Sr4PbO5 [C2/m] / r2SCAN+rVV10 / cell volume per atom: 17.1 Å³ per atom
Hg2GeTe4 [I-4] / HSE06 hybrid DFT / computed minimum direct energy gap: 0.79 eV; vs lab value: band gap = 0.4 eV (polycrystal, Goldsmid-Sharp estimate from the measured Seebeck maximum)
LiCaBi [F-43m] / r2SCAN meta-GGA / cell volume per atom: 31.4 Å³ per atom
NbRuGe [Ima2] / r2SCAN meta-GGA / computed bandgap energy: 0.00 eV